First-principles data

In4PAsN2 (P-42m) was studied in SG4, where its cell volume per atom equals 20.5 Å³/atom.
Cs3RbAs4H4 (P1) was studied in GGA-PBEsol, where its cell volume per atom equals 26.9 Å³/atom.
K4PdP2S8 (P-1) was studied in B3LYP, where its cell volume per atom equals 29.2 Å³/atom.
Within GGA-PBEsol, Cd2Zn4TeSSe4 (P1) is found to have a cell volume per atom of 24.4 Å³/atom.
Within r²SCAN+D3(BJ), N2Se3O (Cc) (remark: doubtful: two programs disagree under rVV10) is found to have a cell volume per atom of 19.7 Å³/atom.
Within PET-OMat-S (machine-learned potential), Zr2Pd4ZnAl (P-3m1) is found to have a cell volume per atom of 17.3 Å³/atom.
Zr2Rh2BiSb (P-4m2) was studied in DFT-LDA, where its cell volume per atom equals 20.7 Å³/atom.
Within vdW-DF, NaCaLaH6 (P3) is found to have a cell volume per atom of 13.2 Å³/atom.
Within DFT-LDA, Y2ScInN4 (P4/mmm) is found to have a cell volume per atom of 13.0 Å³/atom.
Within GGA-PBEsol, Hf2Zr4Ga3N3 (P1) is found to have a cell volume per atom of 15.6 Å³/atom.
RhPt2Sn (P4/mmm) was studied in GGA-PBEsol, where its cell volume per atom equals 15.6 Å³/atom.
Within DFT-LDA, BeSe (P4/nmm) (ε_[100] = +1%, uniaxial) is found to have a cell volume per atom of 17.7 Å³/atom.
Within GGA-PBEsol, LiAlO2 (I-42d) is found to have a cell volume per atom of 10.1 Å³/atom. When LiAlO2 (P41212) is measured, the volume is 10.43 Å³/atom (345 K, diffraction).
FeB-type ZrGe was studied in HSE03, where its cell volume per atom equals 18.7 Å³/atom.
HfMoTiN3 (P-3m1) was studied in PET-OMAD-S (machine-learned potential), where its cell volume per atom equals 10.2 Å³/atom.
SrLaAg2Sn2 (P-3m1) was studied in r²SCAN, where its cell volume per atom equals 27.8 Å³/atom.
Within PET-OMat-S (machine-learned potential), CoPd (P4/mmm) is found to have a cell volume per atom of 13.3 Å³/atom.
PtCd3 (Pmmm) was studied in HSE, where its cell volume per atom equals 19.0 Å³/atom.
Within r²SCAN+rVV10, TiVCo2As2 (P-4m2) is found to have a cell volume per atom of 14.0 Å³/atom.
Within r²SCAN+D3(BJ)-ATM, CuIn2AsTe2 (I-4m2) is found to have a cell volume per atom of 29.3 Å³/atom.
ScRhNiHg (F-43m) was studied in HSE, where its cell volume per atom equals 15.8 Å³/atom.
TiTeSe2S2 (P-1) (biaxially strained by +2.4% in the (100) plane) was studied in rVV10, where its cell volume per atom equals 25.1 Å³/atom.
Pb4HgSe3Te2 (R3m) was studied in GGA-PBEsol, where its cell volume per atom equals 29.0 Å³/atom.
Mg2InN (R-3m) was studied in HSE, where its cell volume per atom equals 17.1 Å³/atom.